rhombohedral Bi1 Li1 O6 Sn2 (No. 146) by HSE03 => calculated band gap E_g 3.08 eV
Bi2 Te3, two-dimensional crystal by r²SCAN+rVV10 => calculated band gap E_g 1.31 eV
Ga1 Se1, two-dimensional crystal, bilayer, 180° twist, Se on top of Ga by HSE06@PBE => calculated band gap E_g 2.23 eV
ScNbRu2 (Fm-3m) by PBEsol => calculated band gap E_g 0.00 eV
NaCuIn2I8 (P3m1), 2 + 2 superlattice by PBE+D3(BJ) => calculated band gap E_g 0.00 eV
hexagonal Br1 Cd1 H1 O1 (No. 186) by HSE06@PBE => calculated band gap E_g 2.78 eV
orthorhombic C8 Hf1 Ti1 Y2 (No. 47), 2/2 SL by PBE => calculated band gap E_g 0.00 eV
tetragonal ordered PbSe0.5S0.5 (No. 123), 3/3 SL by PBE => calculated band gap E_g 0.40 eV [experimental value: PbSe0.5S0.5 (alloy, Fm-3m): band gap = 0.33 eV (300 K)]